Simulation summary

NbSeTe (P63mc), sheet, 5 layers by LDA → density of states within about 0.2 eV of the Fermi level 1.026 states/eV per atom
HfSSe (No. 156), Br atom occupying a S lattice site, 1 in 9 by r²SCAN (remark: doubtful) → net spin moment of the cell 0.005 μB, largest spin moment on one atom 0.000 μB
Li4Mg3Cd (No. 166), In atom occupying a Mg lattice site (8-fold site), 1 in 12 by PBEsol → density of states within about 0.4 eV of the Fermi level 0.364 states/eV per atom
quartz (silicon(IV) oxide) (No. 152), (0001) facet, 5.5 Å film by SevenNet-0 (machine-learned potential) → surface energy 2.22 J/m² [experimental value: SiO2 (quartz, P3121): mean surface energy = 0.78 J/m² (powder)]
AuCuSb (No. 25), (010) facet, 14.7 Å film by LDA → work function 4.80 eV
NiAl (nickel monoaluminide), film, in (001) orientation,, about 10 Å thick (on the ordered crystal's own axes) by PBE → lattice constant a 2.737 Å, lattice constant b 3.619 Å, mean distance to the nearest neighbour 2.444 Å, height between the outermost atoms 8.422 Å
Sn2GeSiO8 (No. 12), neutral Si antisite on the Sn site, 36-atom cell, from the pure elements by rSCAN (remark: doubtful: it includes the strain energy of another functional's geometry) → defect formation energy -2.25 eV
ScHf3N (No. 63) by revTPSS (remark: doubtful: the average over energy may be far from the value at the Fermi level itself, and can even change the other way) → density of states within about 0.4 eV of the Fermi level 0.632 states/eV per atom
In2GaSn3 (No. 119) by PET-OMAD-S (machine-learned potential) → volume 25.2 Å³ per atom
TiB (titanium monoboride) (No. 62) by LDA → lattice constant a 6.010 Å, lattice constant b 3.009 Å, lattice constant c 4.492 Å, density 4.798 g/cm³, mean distance to the nearest neighbour 2.052 Å, shortest distance between two atoms 1.787 Å [experimental value: a = 6.14, c = 4.57 Å (polycrystal, Debye-Scherrer X-ray powder diffraction, on the paper's own axes), density = 4.57 g/cm³]
SnPbSe2 (No. 123) by PBE (remark: doubtful: the cell and its end members may not have kept one structure) → energy of mixing from SnSe and PbSe in the Fm-3m structure 5.188 meV/atom
TiSiO4 (titanium orthosilicate) (No. 65), (010) facet, 15.7 Å film by r²SCAN → surface energy 1.29 J/m²